Simulation summary

According to HSE06, barite-type potassium perchlorate has a net spin moment of 0.00 μ_B/atom.
At the HSE06 level, zinc molybdate (ZnMoO₄) (space group I4̄) shows a theoretical electronic band gap of 6.04 eV. As measured, ZnMoO4 (P2/c) has a band gap of 3.17 eV (powder, diffuse reflectance).
According to r²SCAN, Sc₃Rh₃Sn₂ (space group P6₃/mcm) (no spin) has a V/N of 18.9 Å³/atom.
According to r²SCAN, Fe3WN4 (space group Pm-3m) has a V/N of 9.5 Å³/atom.
According to r²SCAN, ZrP2 (space group Pnma) has a volumetric mass density of 5.03 g/cm^3, a crystal binding energy relative to isolated atoms of 5.24 eV atom⁻¹ and a DOS at the Fermi level of 0.13 per eV per atom. Experiment gives it a density of 5.098 g/cm³ (X-ray).
At the r2SCAN+U level, Rb₇Fe₂F₁₁ (space group I4/mmm) shows a V/N of 19.1 Å³/atom.
According to HSE06, IrSbAs (space group P2₁/c) has a theoretical electronic band gap of 1.28 eV. As measured, IrSbAs (phase not stated) has a band gap of 0.4 eV (ceramic, thermal gap, approximate, from data up to 800 K, resistivity vs temperature).
According to r2SCAN+U, Mg₂Co₃O₈ (space group P1̄) has a largest atomic magnetic moment of 0.90 Bohr magnetons, a magnetization of 0.00 T and an energy change from FM to the most stable non-FM ordering of -4 meV per magnetic atom.
According to PBE, Ta₂Ru₅SnB₂ (space group P4/mbm) has a V/N of 13.6 Å³/atom.
According to HSE06, LiCaAs (space group Pnma) has a net spin moment of 0.00 μ_B/atom.
At the HSE06 level, ThTi2O6 (space group C2/m) shows a net spin moment of 0.00 μ_B/atom.
According to PBE, Hf₃GeB₅ (space group P6̄m2) has a volumetric mass density of 10.59 g/cm^3, an energy above the lowest-energy combination of other phases of 43 meV atom⁻¹, a crystal binding energy relative to isolated atoms of 6.90 eV atom⁻¹ and a DOS at the Fermi level of 0.13 per eV per atom.
At the PBE level, ScPt2Al (space group Fm-3m) (compare: mixture) shows an Eg (PBE) of 0.00 eV.
According to r²SCAN, SrLuO2F (space group P-3m1) has a net spin moment of 0.00 μ_B/atom.
At the r²SCAN level, SrMgNiH₄ (space group P2₁3) shows a bulk modulus of 52 GPa.
At the r²SCAN level, KLiFe2O4 (space group P21) shows a theoretical minimum direct band gap of 2.70 eV.